DFT results

Calculations on tetragonal SrZrPd4Si4 (strontium zirconium palladium silicide) [P4mm] with MACE-MPA-0 (machine-learned potential) yield a volume of 17.5 Å3/atom.
With AM05, we obtain for tetragonal niobium phosphide [I4_1md] a volume of 15.5 Å3/atom.
With DFT-PBEsol, we obtain for orthorhombic LiCo2O4 (lithium cobalt oxide) [Imma] (remark: not the ground state) a volume of 8.9 Å3/atom.
Calculations on rhombohedral Si2GeSn [R3m] (uniaxial strain ε = +0.5% along [0001]) with DFT-PBEsol yield a volume of 24.4 Å3/atom.
With DFT-PBEsol, we obtain for cubic intermetallic TiNbCo4 [F-43m] a volume of 12.0 Å3/atom.
With RPBE, we obtain for YInN2 [R-3m] a volume of 14.1 Å3/atom.
With MACE-MPA-0 (machine-learned potential), we obtain for hexagonal intermetallic NiCu9 [P-6m2] (uniaxial strain ε = -1% along [11-20]) a volume of 11.9 Å3/atom.
With PET-MAD-S 1.6 (machine-learned potential), we obtain for trigonal titania [P3_221] a volume of 19.7 Å3/atom. As measured, TiO2 (P42/mnm) has a volume of 10.41 Å³/atom (diffraction).
Calculations on orthorhombic CrW3C2N2 [Fmm2] (biaxially strained by -1.2% in the (001) plane) with SevenNet-0 (machine-learned potential) yield a volume of 10.0 Å3/atom.
With PET-OMat-S (machine-learned potential), we obtain for monoclinic Ga3Al4P2As5 [Cm] (biaxially strained by -1% in the (010) plane) a volume of 22.5 Å3/atom.
With rVV10, we obtain for SnCdSeTe [R3m] a volume of 28.8 Å3/atom.
Calculations on OsGe [P213] with DFT (LDA) yield a volume of 14.5 Å3/atom.
With PET-OMat-S (machine-learned potential), we obtain for Ti2AgIn [P4mm] a volume of 18.5 Å3/atom.
With DFT-r2SCAN, we obtain for 2H-SiC [P63mc] a volume of 10.3 Å3/atom. Experimentally, SiC (P63mc) has a volume of 10.34 Å³/atom (diffraction).
With PBE+D3(BJ), we obtain for CdCl2 [R-3m] (+0.75% uniaxial strain along [1-100]) a volume of 25.1 Å3/atom. As measured, unstrained CdCl2 (R-3m) has a volume of 24.94 Å³/atom (diffraction).
Calculations on InAlPSb [Pmm2] with DFT-PBE yield a volume of 28.3 Å3/atom.
With PBE+U, we obtain for tetragonal Hf2ZrTiO8 (hafnium zirconium titanium oxide) [I-4] a volume of 11.3 Å3/atom.
With PET-MAD-S 1.6 (machine-learned potential), we obtain for orthorhombic SnSi3O8 [Pmm2] (uniaxial strain ε = -1% along [001]) a volume of 8.8 Å3/atom.
Calculations on YRe2SiC [Cmcm] (+1.5% uniaxial strain along [100]) with DFT-PBEsol yield a volume of 15.4 Å3/atom.
Calculations on hexagonal titanium orthosilicate [P-6m2] (uniaxial strain ε = +3% along [1-100]) with rigid-ion Morse (force field) yield a volume of 20.2 Å3/atom.
With DFT-PBE, we obtain for tetragonal calcium acetylide a volume of 16.2 Å3/atom. Measurements on CaC2 (P-1) find a volume of 16.32 Å³/atom (diffraction).
Calculations on tetragonal perovskite PTO (uniaxial strain ε = -0.75% along [110]) with PET-OMat-S+D3(BJ) (machine-learned potential) (remark: doubtful: it relaxed to a cell whose proportions differ from the given one's by over 8%) yield a volume of 13.0 Å3/atom. As measured, unstrained PbTiO3 (P4mm) has a volume of 12.68 Å³/atom (298 K, diffraction).
Calculations on orthorhombic ScInN2 (scandium indium nitride) [Pmm2] with PET-MAD-S 1.6 (machine-learned potential) yield a volume of 11.9 Å3/atom.
With PBE+U, we obtain for orthorhombic Ag2Ni2O3 (silver nickel oxide) [P2_12_12_1] a volume of 14.0 Å3/atom.
With PBE+D3(BJ), we obtain for Janus SnSSe [P3m1] a volume of 23.9 Å3/atom.
With DFT-r2SCAN, we obtain for orthorhombic GeSc2SeTe3 [Imm2] a volume of 28.1 Å3/atom.
Calculations on rock-salt SrO [Fm-3m] (at 20 GPa) with SCAN yield a volume of 14.8 Å3/atom. Experimentally, SrO (Fm-3m) at ambient pressure has a volume of 17.19 Å³/atom (298 K, diffraction).
With PET-MAD-S 1.6 (machine-learned potential), we obtain for trigonal Sn4C3Ge [P3m1] (biaxially strained by +1.5% in the (11-20) plane) a volume of 18.9 Å3/atom.
Calculations on orthorhombic intermetallic Ta2W [Fmmm] (uniaxial strain ε = -0.75% along [100]) with DFT-PBEsol yield a volume of 16.8 Å3/atom.
Calculations on orthorhombic BaSrRu2O6 (barium strontium ruthenium oxide) [Amm2] (biaxially strained by -2.4% in the (001) plane) with DFT-PBEsol yield a volume of 12.1 Å3/atom.
With DFT-PBEsol, we obtain for tetragonal WGeSi [I4mm] a volume of 14.2 Å3/atom.
Calculations on monoclinic In2GaAlO6 (indium gallium aluminum oxide) [Cm] with DFT-PBE yield a volume of 12.2 Å3/atom.